Calculated properties

V5Te6 in C2/m was studied in r2SCAN+rVV10, where its calculated min. direct gap equals 0.50 eV and its bandgap calculated with spin–orbit coupling (SOC) equals 0.39 eV.
Zr2FeNiSb2 in I-42d was studied in HSE, where its calculated min. direct gap equals 1.55 eV and its bandgap calculated with spin–orbit coupling (SOC) equals 0.91 eV.
KNbN2 in C2/c was studied in HSE, where its calculated min. direct gap equals 3.15 eV.
CoSiTe in P21/c was studied in HSE, where its calculated min. direct gap equals 1.29 eV.
Rb2SnTe3 in C2/m was studied in HSE, where its calculated min. direct gap equals 1.41 eV.
Within HSE, K2NiF4-type Rb2MgF4 is found to have a calculated min. direct gap of 8.88 eV.
sulvanite-type Cu3TaTe4 was studied in HSE, where its calculated min. direct gap equals 2.25 eV and its bandgap calculated with spin–orbit coupling (SOC) equals 1.61 eV.
SiC in Pbca was studied in HSE, where its calculated min. direct gap equals 3.24 eV. As measured, SiC (cubic, F-43m) has a smallest direct gap of 6.0 eV (300 K).
Ta2O5 in I4/mmm (treated as non-magnetic) was studied in HSE, where its calculated min. direct gap equals 3.24 eV and its density equals 7.42 g/cm^3. Experimentally, Ta2O5 (Amm2) has a band gap of 4.0 eV (powder, diffuse reflectance). Experimentally, Ta2O5 (α, tetragonal) has a density of 8.53 g/cm³ (X-ray).
Within HSE, Sr2Bi2O5 in Pnma is found to have a calculated min. direct gap of 3.27 eV and a bandgap calculated with spin–orbit coupling (SOC) of 3.16 eV.
Within HSE, AgCu3I4 in P-43m is found to have a calculated min. direct gap of 2.54 eV.
Within HSE, Ca4(CN2)N2 in Pnma is found to have a calculated min. direct gap of 2.88 eV, a density of 2.68 g/cm^3 and an energy above the convex hull of competing phases of -9 meV/atom.